orthorhombic zinc tantalum vanadium oxide Zn3TaVO8 (space group Cmc2_1, orthorhombic) by GGA-PBEsol → bulk modulus B0 118 GPa
monoclinic cesium sodium indium bromide Cs2NaInBr4 (space group P2/m, monoclinic) by GGA-PBEsol → bulk modulus B0 16 GPa
KScS2 (space group P-3m1) by PET-MAD-S 1.6+D3(BJ) (machine-learned potential) → bulk modulus B0 52 GPa
Hf2RuPd (space group P4/mmm) by PET-OMat-S (machine-learned potential) → bulk modulus B0 165 GPa
triclinic LiAgGa2Se3Te (space group P1, triclinic) by PET-MAD-S 1.6 (machine-learned potential) → bulk modulus B0 42 GPa
GeSi4C4Sn (space group P3m1) by r²SCAN → bulk modulus B0 156 GPa
monoclinic intermetallic WTi4 (space group C2/m, monoclinic) by GGA-PBEsol → bulk modulus B0 135 GPa
orthorhombic hafnium vanadium nitride HfV3N4 (space group Pmm2, orthorhombic) by GGA-PBEsol → bulk modulus B0 320 GPa
Na2ThBr6 (space group P-31m) by BEEF-vdW → bulk modulus B0 10 GPa
trigonal GaSiO3 (space group P-31m, trigonal) by GGA-PBEsol → bulk modulus B0 149 GPa
tetragonal intermetallic NiCo2Pt (space group P4/mmm, tetragonal) by HISS → bulk modulus B0 154 GPa
Sc2NiTl (space group P4/mmm) by MACE-MPA-0 (machine-learned potential) → bulk modulus B0 76 GPa
tetragonal intermetallic Ru2AlGa (space group P4/mmm, tetragonal) by GGA-PBEsol → bulk modulus B0 226 GPa
calcite-type ScBO3 by r²SCAN → bulk modulus B0 176 GPa; vs lab value: bulk modulus = 166 GPa (synchrotron powder XRD in a diamond anvil cell at room temperature)
trigonal potassium silver tin fluoride KAgSnF6 (space group P312, trigonal) by GGA-PBEsol → bulk modulus B0 23 GPa
monoclinic Sn3Ge2Si7 (space group Cm, monoclinic) by GGA-PBEsol → bulk modulus B0 70 GPa
cubic barium titanium fluoride BaTiF6 (space group Fm-3m, cubic) by LDA → bulk modulus B0 59 GPa
tetragonal beryllium cadmium tin arsenide BeCdSn2As4 (space group I-42m, tetragonal) by MACE-MPA-0 (machine-learned potential) → bulk modulus B0 58 GPa
orthorhombic intermetallic NbGa (space group Cmcm, orthorhombic) by PET-OMAD-S (machine-learned potential) → bulk modulus B0 155 GPa
rhombohedral potassium lithium iodide K4LiI5 (space group R-3m, rhombohedral) by MACE-MPA-0 (machine-learned potential) → bulk modulus B0 13 GPa
L12 TiNi3 (space group Pm-3m, cubic) by EAM (force field) → bulk modulus B0 141 GPa
trigonal intermetallic SrLuPt2Ga2 (space group P-3m1, trigonal) by GGA-PBEsol → bulk modulus B0 84 GPa
tetragonal intermetallic AgYPd2 (space group P4/mmm, tetragonal) by HSE → bulk modulus B0 103 GPa
trigonal intermetallic Ta2NbRh9 (space group P-3m1, trigonal) by PET-OMat-S (machine-learned potential) → bulk modulus B0 249 GPa
cubic scandium platinum bismuth antimonide Sc4Pt4Bi3Sb (space group P-43m, cubic) by r²SCAN → bulk modulus B0 113 GPa
cubic barium aluminum niobium oxide Ba2AlNbO6 (space group Fm-3m, cubic) by r²SCAN → bulk modulus B0 176 GPa
tetragonal intermetallic Hf4PtCu (space group P4/mmm, tetragonal) by GGA-PBEsol → bulk modulus B0 146 GPa
tetragonal B2NP (space group I-42d, tetragonal) by PET-MAD-S 1.6 (machine-learned potential) → bulk modulus B0 238 GPa
tetragonal hafnium aluminum carbide HfAlC2 (space group P4/mmm, tetragonal) by PET-OMat-S (machine-learned potential) → bulk modulus B0 199 GPa
tetragonal intermetallic FeNi4 (space group I4/m, tetragonal) by r²SCAN → bulk modulus B0 210 GPa
tetragonal intermetallic Zr2Ti2PbSn (space group I4mm, tetragonal) by MACE-MPA-0 (machine-learned potential) → bulk modulus B0 106 GPa
hexagonal cesium yttrium thallium telluride CsY2TlTe4 (space group P-6m2, hexagonal) by MACE-MPA-0 (machine-learned potential) → bulk modulus B0 27 GPa